First-principles data

ScGeSbSe$_{4}$ [Cmme, no. 67]
functional: SCAN
remark: doubtful: so small a gap may close between the k-points
calculated E$_{g}$: 0.04 eV

KNaGa2O4 [P1]
functional: WC
ΔE relative to the C2/m configuration: 1.434 meV per atom

BaSrTi$_{2}$O$_{6}$ [Imm2, no. 44], under biaxial strain of +2.4% in the (010) plane
functional: PBE
hole eff. mass (directional harmonic avg.): 1.366 m₀
energy difference ΔE with respect to the unstrained lattice: 5.519 meV per atom
avg. in-plane stress (+ = tension): 2.801 GPa

orthorhombic tridymite (SiO$_{2}$) [C222$_{1}$, no. 20]
functional: PBEsol
mean atomic volume: 15.4 A^3/atom
measured: volume 15.08 Å³/atom (diffraction)

BaSc$_{2}$TiO$_{6}$ [R32, no. 155]
functional: HSEsol
calculated direct gap E$_{g}$,dir: 3.544 eV

Cd6SSeTe4 [P3]
functional: r2SCAN
hole eff. mass (directional harmonic avg.): 0.253 m₀

Co$_{3}$NiTe$_{4}$ [P2/m, no. 10]
functional: LDA
remark: doubtful: it includes the strain energy of another functional's geometry
ΔE$_{f}$: -0.15 eV atom⁻¹

CuAu-ordered Ga$_{2}$AsSb [P-4m2, no. 115]
functional: r2SCAN
modulus of rigidity (Hill average): 39.74 GPa
E$_{VRH}$: 98.08 GPa
elastic stiffness c11: 121.1 GPa
elastic stiffness c12: 20.25 GPa
elastic stiffness c13: 42.55 GPa

Ga2Al3As5 [R3m]
functional: BLYP
effective mass of electrons: 0.04 m₀

InAlSb$_{2}$ [P3m1, no. 156], at the lattice parameters of GaAlSb$_{2}$
functional: r2SCAN
effective mass of electrons: 0.38 m₀

Ge$_{3}$Si$_{3}$N$_{8}$ [R3, no. 146]
functional: PBE
calculated E$_{g}$: 3.01 eV

LaLiTi$_{2}$O$_{6}$ [P4/mmm, no. 123]
functional: MACE-MPA-0 (machine-learned potential)
elastic stiffness c44: 72.86 GPa